DFT results

Au2AgSn intermetallic (space group P-6m2, No. 187) / LDA / formation energy from the elements -0.01 eV per atom
Ge3Si3N8 (space group P-6, No. 174), neutral vacant germanium site (Va(Ge)), 42-atom cell / PBEsol / total spin moment ms of the cell 4 μB / maximum site-projected spin moment 0.668 μB
diamond cubic Si (space group Fd-3m), (001) surface, 10.9 Å film, hydrogen-capped / PBEsol / E_vac − E_VBM 4.99 eV
Al3Ga2P2As3 (space group Imm2, No. 44) / HSEsol / theoretical energy gap 2.01 eV
tantalum niobium carbide (TaNbC2) (space group R-3m, No. 166) / PBEsol / a 3.142 Å / cell length c 15.41 Å / density 11.26 g/cm^3 / average nearest-neighbor distance ⟨dNN⟩ 2.217 Å / smallest interatomic separation 2.211 Å
Ga4PAs3 (space group Amm2, No. 38), neutral vacant gallium site (Va(Ga)) (next to 4 As), 32-atom cell / PBEsol / mean outward relaxation of the nearest neighbours around the defect -0.308 Å / maximum change in position of a host atom 0.332 Å
silver, thin film exposing the (001) face, about 12 Å thick / PBE / work function Φ 4.23 eV
AuCuSn2 intermetallic, thin film exposing the (10-10) face, about 8 Å thick, with Sb for the outermost Sn / PBE / average nearest-neighbor distance ⟨dNN⟩ 2.657 Å / thickness d from the bottommost to the topmost atom 6.115 Å / separation between a replacement atom and the closest atom in the rest of the thin film 2.722 Å
InGaPSb (space group P3m1), (11-20) surface, 4.2 Å film / PBEsol / surface energy per unit area 0.46 J/m^2
EuGe2-type barium disilicide, (11-20) surface plane, 10.2 Å film / LDA (remark: doubtful: it includes the strain energy of another functional's geometry) / surface energy per unit area 0.74 J/m^2
tellurium (space group P3121, No. 152) / LDA / atomic volume 32.1 A^3/atom [experiment: volume 33.77 Å³/atom (diffraction)]
gallium aluminum arsenide (Ga3AlAs4) (space group Cm, No. 8), (010) surface plane, 10.2 Å film / HSE06@PBE / theoretical energy gap 1.43 eV [experiment: Ga0.75Al0.25As (alloy, F-43m): band gap 1.81 eV (film, 300 K, direct, reflectivity)]
BiScSb2Te6, freestanding sheet / LDA (remark: doubtful) / EA 4.83 eV
tantalum tungsten silicide (TaW3Si8) (space group Cmmm, No. 65), (010) surface plane, 11.8 Å film / PBEsol / surface energy per unit area 2.60 J/m^2
boron nitride (space group P-6m2, No. 187) / r²SCAN+rVV10 / formation energy from the elements -1.45 eV per atom [experiment: BN (hexagonal (α, graphite-like), P63/mmc): formation enthalpy -252.3 kJ/mol, or -1.307 eV/atom]
barium palladium bismuth arsenide (Ba2Pd4BiAs3) (space group I4mm, No. 107), copper replacing palladium (Cu(Pd)), 25% Cu / r2SCAN / DOS near EF (about ±0.4 eV) 0.303 states/eV per atom
Fe2CoAg intermetallic (space group Pmmm, No. 47), (110) surface plane, 4.3 Å film / PBE / magnetic moment 1.91 μB/atom
V2WC3 (space group P-62c), (10-10) surface, 12.8 Å film / PBE / DOS near EF (about ±0.2 eV) 0.706 states/eV per atom
TiAu2 intermetallic, thin film exposing the (001) face, about 13 Å thick, with Pd for the outermost Au / LDA (VWN) / DOS near EF (about ±0.2 eV) 0.999 states/eV per atom / maximum site-projected spin moment 0.000 μB
Sr4Al2TaNbO12 (space group I4/mmm) / r2SCAN (remark: doubtful) / electron effective mass m* 0.44 m_0
In2SeS (space group P-3m1) / r²SCAN+D4 / hole effective mass mh* harmonically averaged over directions 0.297 m_0 / polycrystalline shear modulus in the Voigt-Reuss-Hill approximation 15.14 GPa / E_Hill 38.33 GPa / elastic tensor component C11 74.01 GPa / elastic tensor component C12 24.63 GPa
hexagonal FeSe (space group P63/mmc), (11-20) surface, 3.8 Å film / LDA (remark: doubtful: it includes the strain energy of another functional's geometry) / surface energy per unit area 0.78 J/m^2
Si3GeC4 (space group Pm-3m, No. 221) / MACE-MPA-0 (machine-learned potential) / polycrystalline shear modulus in the Voigt-Reuss-Hill approximation 161.8 GPa / E_Hill 372.2 GPa / alloy formation enthalpy from the Fm-3m parent compounds GeC and SiC 36.40 meV/atom
CrB-type strontium monosilicide, (100) surface plane, 4.8 Å film / PBE+D3 / DOS near EF (about ±0.2 eV) 1.276 states/eV per atom
MgZnO2 (space group R-3m), (11-20) surface, 6.0 Å film / PBE / EA 3.34 eV
CoB (space group Pnma), (001) surface, 7.8 Å film / PBEsol / average nearest-neighbor distance ⟨dNN⟩ 1.905 Å / height difference between the highest and lowest nuclei in the film 6.559 Å / smallest interatomic separation 1.736 Å
calcium nitride hydride (space group P-3m1, No. 164) / PET-OMat-S+D3(BJ) (machine-learned potential) / atomic volume 15.7 A^3/atom [experiment: Ca2NH (Fd-3m): volume 16.28 Å³/atom (293 K, diffraction)]
YSc (space group P-6m2), (11-20) surface, 10.3 Å film / PBEsol / surface energy per unit area 1.17 J/m^2
Zn3SSe2 (space group Cmc21), (100) surface, 17.6 Å film / r2SCAN / average nearest-neighbor distance ⟨dNN⟩ 2.362 Å / height difference between the highest and lowest nuclei in the film 16.04 Å / smallest interatomic separation 2.305 Å
AlGa2NAs2 (space group Imm2, No. 44), (010) surface plane, 3.8 Å film / PBE / surface energy per unit area 0.38 J/m^2
GaInPAs (space group R3m, No. 160), neutral antisite arsenic on the indium sublattice (As(In)), under -0.75% of biaxial strain in the (0001) plane (on the ordered crystal's own axes), 28-atom cell, from the pure elements / PBE+D3(BJ) (remark: doubtful: it includes the strain energy of another functional's geometry) / defect formation energy 1.74 eV
thallium(I) oxide (space group R-3m, No. 166), freestanding sheet, 3 layers / rev-vdW-DF2 / cleavage energy 0.29 J/m^2